Simulation summary

| formula | space group | system | functional | result | experiment |
|---|---|---|---|---|---|
| (110) Al3 Co2 surface | I4/mmm | - | r2SCAN meta-GGA | surface energy 1.84 J/m² | - |
| Ga5 Sc2 Zn1 | Pbam | - | r2SCAN meta-GGA | phonon-limited resistivity at 300 K along the best direction in r2SCAN, with any correction for spin-orbit coupling 10.99 μΩ cm | - |
| monoclinic Cu2SiS3 | - | - | r²SCANh | electronic permittivity 6.97; lowest optical vibration at Γ 69 cm⁻¹; highest vibration at Γ, with the longitudinal shift 599 cm⁻¹ | - |
| Cs1 K1 Se3 | Cmc2_1 | bands: hse06, direction: fastest, kelvin: 300, field: 58, length: 50 | ensemble Monte Carlo (on r²SCAN's valleys corrected by HSE06) | maximum drift velocity of electrons 0.65 10⁷ cm/s; field at which electrons reach 90% of their maximum velocity 120 kV/cm; fall of the electrons' velocity between the field of its maximum and twice that field 12 %; drift velocity of electrons at 58 kV/cm 0.35 10⁷ cm/s; mean energy of electrons at 58 kV/cm 0.053 eV; mean velocity of electrons over their first 50 nm at 58 kV/cm 0.34 10⁷ cm/s | - |
| cubic perovskite BaNbO3 | - | - | isotropic Eliashberg theory in r²SCAN | superconducting temperature by isotropic Eliashberg theory in r2SCAN 0.0 K | - |
| As1 Se2 | C2 | - | phonons at Γ and the response to a field (r²SCAN+rVV10) | static permittivity, as AMSET was given it 13.8; polar phonon's effective energy 19 meV | - |
| Ba3 Sn2 | P4_32_12 | - | Boltzmann equation in r²SCAN | share of the lattice thermal conductivity that is tunnelling between modes at 300 K by the Boltzmann equation in r2SCAN 19.43 %; ratio of the best direction's lattice thermal conductivity to the worst's at 300 K by the Boltzmann equation in r2SCAN 1.02; lattice thermal conductivity in r2SCAN at 300 K in the worst direction 0.71 W/(m K); mean width of the phonons, as a share of their frequency, at 300 K by the Boltzmann equation in r2SCAN 2.14 %; mean lattice thermal conductivity at 300 K by the Boltzmann equation in r2SCAN 0.72 W/(m K) | - |
| Au2 Ca1 | Imma | - | r²SCAN+rVV10 | bulk modulus 81 GPa | - |
| spinel ZnCr2O4 | - | - | r2SCAN meta-GGA | volume 10.3 Å³ per atom | volume 10.32 Å³/atom (298 K, diffraction) |
| Ca1 O12 Ti4 Zn3 | Im-3 | - | r²SCAN+U | net moment 0.00 μB per atom | - |
| Ge1 P2 S6 | R3 | - | r²SCAN+rVV10 | shear modulus 19 GPa; Young's modulus 47 GPa | - |
| SrBi2Te4 | R-3m | - | derived from AMSET without the carriers' screening of phonons (r²SCAN's bands fitted to HSE06's, with spin-orbit coupling), and from the phonons' Boltzmann equation (r²SCAN+rVV10) | peak figure of merit with electrons at 900 K for the lattice scaled from 300 K 0.399 | - |
| Ga4 Ti2 Zr1 | I4/mmm | - | r2SCAN meta-GGA | net moment 0.00 μB per atom | - |
| (110) sulvanite-type Cu3TaSe4 surface | P-43m | - | r²SCAN+rVV10 | surface energy 0.77 J/m² | - |
| Ga2 Mg1 N4 Si1 | I-42m | - | G0W0 with spin-orbit coupling | calculated band gap 4.68 eV | - |
| Mg3Ru2 | P4132 | - | r2SCAN meta-GGA | spin polarisation of the current, negative for the minority spin 0.00 %; lowest plasma frequency of any direction 2.13 eV; highest plasma frequency of any direction 2.13 eV; resistivity times mean free path 32.1 10⁻¹⁶ Ω m²; resistivity times mean free path, along the best axis 32.1 10⁻¹⁶ Ω m²; resistivity times mean free path, along the worst axis 32.1 10⁻¹⁶ Ω m² | - |